Simulation summary

Formula	Space group	System	Functional	Volume [Å³/atom]	lab value
ordered Hf0.5Zr0.5STe	Cm, no. 8	-	rev-vdW-DF2	26.7	-
CsGaCdBr6	P312, no. 149	-	mBEEF	38.3	-
NaBa2TaO5	Immm, no. 71	-	r²SCAN	17.2	-
ordered In0.8Al0.2Sb0.6As0.4	Imm2, no. 44	-	HSE06	31.2	-
ordered Ge0.5Si0.5O2	Cmmm, no. 65	under 16 GPa	WC	8.3	-
SnHg2ZnTe4	Pmm2, no. 25	-	r²SCAN	35.7	-
B1 aluminum nitride	-	(110) plane strained biaxially by -2%	LDA	7.8	unstrained AlN (P63mc): volume = 10.43 Å³/atom (diffraction)
K2MgGeTe4	I-42m, no. 121	-	PBEsol	31.9	-
TiHf2B6	P6/mmm, no. 191	-	PBEsol	9.3	-
Cs3Au2Br	Immm, no. 71	under 3 GPa	r2SCANh	39.3	-
ScAuC2	Amm2, no. 38	-	r²SCAN	13.8	-
ordered In0.75Al0.25P0.75As0.25	Amm2, no. 38	(010) plane strained biaxially by +2.4%	r2SCAN+D3(BJ)-ATM	25.5	-
V5Si	Cmmm, no. 65	under 4.5 GPa	HSE06	12.6	-
Li2GeSe2Te	Imm2	+1.5% biaxial strain in the (001) plane	r²SCAN	26.2	-
BeCN2	I-4m2, no. 119	+1% uniaxial deformation along [001]	r²SCAN	9.5	-
ordered Mg0.5Zn0.5O	P3m1, no. 156	-	PET-OMat-S (machine-learned potential)	12.3	-
KIrS2	R3m	+3% uniaxial strain along [0001]	PBEsol	20.1	-
α-arsenic telluride	-	(001) plane strained biaxially by -1%	r2SCAN+D4+SOC	29.2	unstrained As2Te3 (C2/m): volume = 28.47 Å³/atom (diffraction)
zinc aluminum selenide	P-42m, no. 111	+1.5% uniaxial deformation along [110]	r2SCAN+rVV10	23.7	unstrained ZnAl2Se4 (I-4): volume = 23.58 Å³/atom (diffraction)
cubic boron arsenide	-	-	PET-OMAD-S (machine-learned potential)	13.6	volume = 13.63 Å³/atom (diffraction)
zinc germanium phosphide	C222, no. 21	-	PBEsol	19.7	ZnGeP2 (I-42d): volume = 20.05 Å³/atom (diffraction)
Cd3HgZn2Te6	P3m1, no. 156	under 0.5 GPa	HISS+SOC	32.2	-
In5NSb4	I-4, no. 82	-	r²SCAN	30.0	-
MgZn2Cd3Se3Te3	Cm, no. 8	-	r²SCAN	29.4	-